Simulation summary

According to r2SCAN+D3(BJ), Ti₄AlN₃ MAX phase (under biaxial strain of +2% in the (101̄0) plane) has a volume of 11.4 Å³ per atom. Measurements on unstrained Ti4AlN3 (P63/mmc) find a volume of 11.33 Å³/atom (diffraction).
According to PET-OMat-S (machine-learned potential), AuPbBi (P3m1) (+1% biaxial strain in the (0001) plane) has a volume of 30.8 Å³ per atom.
At the HSE03 level, W₃Ag₂Ni (P4/mmm) shows a volume of 15.1 Å³ per atom.
At the vdW-DF2 level, Cs₂U₂O₇ (C2/m) shows a volume of 21.3 Å³ per atom.
At the r2SCAN level, ZrMoSi (Pnma) shows a volume of 16.9 Å³ per atom.
According to PBEsol, NbAlF₅ (Immm) (remark: doubtful: a missing or small moment may come from starting with too little spin, or none) has a volume of 13.0 Å³ per atom.
At the PBEsol level, MgPt₄Ni₂Pd₂ (Imm2) shows a volume of 14.0 Å³ per atom.
According to PBEsol, PbSn₄S₅ (R3̄m) has a volume of 24.1 Å³ per atom.
At the PBEsol level, stannite-type Cu₂ZnGeTe₄ shows a volume of 26.6 Å³ per atom.
According to PET-MAD-S 1.6 (machine-learned potential), Mo₂VSi₂ (P4/mbm) (under biaxial strain of +2.4% in the (001) plane) has a volume of 14.2 Å³ per atom.
According to MACE-MPA-0 (machine-learned potential), Ba₃NiRu₂Ir₃As₆ (F222) (under biaxial strain of -1.2% in the (100) plane) has a volume of 21.5 Å³ per atom.
According to rev-vdW-DF2, ZrPtSSe3 (Cm) has a volume of 22.5 Å³ per atom.
At the r2SCAN level, CrCo₂PtN (P4/mmm) (remark: doubtful) shows a volume of 11.4 Å³ per atom.
According to r2SCAN, Al3Ga3Sb4As2 (P3m1) has a volume of 27.0 Å³ per atom.
At the r2SCAN level, Y2TaP3O (Immm) shows a volume of 19.8 Å³ per atom.
At the SOGGA level, Li₂RaGeSe₄ (I4̄2m) shows a volume of 25.6 Å³ per atom.
According to r2SCAN, Co₃CuAl₄ (P2/m) (uniaxial strain ε = +2.4% along [001]) has a volume of 12.0 Å³ per atom.
At the r2SCAN+rVV10 level, MgMnCoPt (F4̄3m) shows a volume of 14.0 Å³ per atom.
At the MS1 level, ordered Sn₂NTe₀.₅Se₀.₅ (P6̄m2) shows a volume of 20.5 Å³ per atom.
At the PET-OMAD-S (machine-learned potential) level, V₃Pb (Cmcm) shows a volume of 15.6 Å³ per atom. When V3Pb (Pm-3n) is measured, the volume is 15.04 Å³/atom (diffraction).
At the r2SCAN level, ordered Al₀.₇₅Ga₀.₂₅O (C2) (under biaxial strain of +2% in the (001) plane) shows a volume of 13.3 Å³ per atom.
According to r2SCAN, Mn₂B (Fddd) (under biaxial strain of -1.5% in the (100) plane) has a volume of 8.4 Å³ per atom. Experimentally, unstrained Mn2B (I4/mcm) has a volume of 9.29 Å³/atom (diffraction).
At the r2SCAN level, Nb₃SnTe₆ (P6₃22) shows a volume of 29.5 Å³ per atom.
According to r2SCAN-L, GeHfO3 (R3m) has a volume of 14.0 Å³ per atom.
According to optPBE-vdW, HgF (I4/mmm) (at a pressure of 1.5 GPa) has a volume of 19.0 Å³ per atom. Experimentally, HgF (I4/mmm) at ambient pressure has a volume of 18.25 Å³/atom (diffraction).
At the rev-vdW-DF2 level, CoO2 (R-3m) shows a volume of 9.8 Å³ per atom. As measured, CoO2 (Cm) has a volume of 10.12 Å³/atom (diffraction).
At the PBEsol level, MnFe₂Si (Fm3̄m) shows a volume of 10.5 Å³ per atom. Experiment gives MnFe2Si (Fm-3m) a volume of 10.92 Å³/atom (diffraction).
At the r2SCAN level, ordered Mg₀.₄Zn₀.₆S₀.₄Te₀.₆ (R3m) shows a volume of 26.4 Å³ per atom.
At the PBEsol level, Sc₄CSeS₂ (P1̄) (under biaxial strain of -1.2% in the (001) plane) shows a volume of 16.3 Å³ per atom.
At the MACE-MPA-0 (machine-learned potential) level, ordered InAlAs₀.₅P₂.₅ (I4̄m2) (remark: doubtful: it relaxed to a cell whose proportions differ from the given one's by over 8%) shows a volume of 23.6 Å³ per atom.
According to PET-MAD-S 1.6 (machine-learned potential), Mg2Ge2PSb3 (C2) has a volume of 28.8 Å³ per atom.
At the LDA level, LaCrCl₂F₄ (I4/mmm) shows a volume of 21.7 Å³ per atom.